At the r2SCAN level, LaLuSe<sub>3</sub> (Pnma) shows a calculated VBM–CBM gap of 2.21 eV.
At the HSE06 level, rubidium tetrafluoroaluminate (Ima2) shows a calculated lowest direct bandgap of 9.45 eV.
At the Boltzmann equation in r2SCAN level, Na<sub>2</sub>Sb<sub>2</sub>SrZn (Pmc2<sub>1</sub>) (temperature: 300) shows a directionally averaged lattice thermal conductivity κ<sub>L</sub> at 300 K from the r2SCAN phonon BTE of 0.58 W m-1 K-1.
At the r2SCAN level, AlHS<sub>2</sub> (Pmn2<sub>1</sub>) shows an E<sub>f</sub> of -0.81 eV per atom.
According to PBE, Zr4ReGa3 (I4/mcm) has an E<sub>f</sub> of -0.48 eV per atom.
According to strained cells' levels (r2SCAN, without spin-orbit coupling), AsH<sub>3</sub>La<sub>2</sub> (P-3m1) (temperature: 300, bands: hse06, carriers: holes, doping: 19) has a hole deformation potential of 1.9 eV.
According to LDA, fluorite-type Ga<sub>2</sub>Pt (Fm-3m) (compare: mixture) has a LDA equilibrium volume of 16.84 Å^3/atom and a LDA formation energy of -0.587 eV per atom. Experiment gives it a volume of 17.21 Å³/atom (diffraction).
According to isotropic Eliashberg theory in r2SCAN, BNSc<sub>3</sub> (I4mm) has a T<sub>c</sub> (iso. Eliashberg, r2SCAN) of 6.7 K.
At the r2SCAN+U level, LiCoF4 (P21/c) shows a mass density of 3.69 g cm⁻³ and an energy relative to the most stable decomposition products of -21 meV per atom.
According to r2SCAN+rVV10, averaged at 300 K, Tl3I2Br (Cmmm) has an avg. m<sub>h</sub>* of 0.44 m_0.
At the r2SCAN+D4 level, Cu3I4 (P-43m) shows a mass density of 5.63 g cm⁻³ and a total DOS at the Fermi energy of 0.646 per eV per atom.
At the r2SCAN level, CHPO (Pmn2<sub>1</sub>) shows a magnetic moment per atom of 0.00 Bohr magnetons per atom.
According to r2SCAN, Ba<sub>4</sub>Hf<sub>3</sub>O<sub>12</sub>Ti (Im-3m) has a magnetic moment per atom of 0.00 Bohr magnetons per atom.
At the r2SCAN level, CCuY (P6<sub>3</sub>/mmc) shows a mass density of 6.57 g cm⁻³, an energy relative to the most stable decomposition products of 300 meV per atom, an atomization energy per atom of 5.27 eV per atom and a total DOS at the Fermi energy of 0.26 per eV per atom.
At the PBEsol level, dirhodium phosphide (Fm-3m) shows a ρ(300 K) of 3.9 μΩ cm.
According to r2SCAN, Na<sub>2</sub>S<sub>3</sub>Zr (C2/m) has a mass density of 3.07 g cm⁻³, an energy relative to the most stable decomposition products of -65 meV per atom and an atomization energy per atom of 4.50 eV per atom.
At the r2SCAN, of the electrons alone, at long wavelengths level, Cr<sub>3</sub>O<sub>12</sub>RbTl<sub>2</sub> (C2/m) shows an index of refraction of 1.952 and a birefringence magnitude of 0.200.
At the r2SCAN level, Ga<sub>2</sub>NiY (Cmcm) shows an E<sub>f</sub> of -0.69 eV per atom.
According to optB86b-vdW, LaOs<sub>2</sub>PSi (I4mm) has a mass density of 11.04 g cm⁻³, an energy relative to the most stable decomposition products of 26 meV per atom and a total DOS at the Fermi energy of 0.48 per eV per atom.
According to PBEsol, trilithium hexafluorogallate (R3) has a calculated VBM–CBM gap of 6.71 eV.
At the r2SCAN level, SbSiTa (P4/nmm) shows a volume per atom of 18.2 Å^3/atom.
According to r2SCAN+rVV10, HgN<sub>5</sub>Si<sub>2</sub>Ti<sub>2</sub> (P3m1) has an E<sub>f</sub> of -1.37 eV per atom.
According to r2SCAN, CsO<sub>6</sub>TeV (Ima2) (remark: without LO-TO splitting) has a highest Γ-point phonon frequency of 1000 1/cm.
According to r2SCAN+rVV10, GeTe<sub>4</sub>Zr (Cmc2<sub>1</sub>) has an E<sub>exfol</sub> of 22.6 meV Å⁻².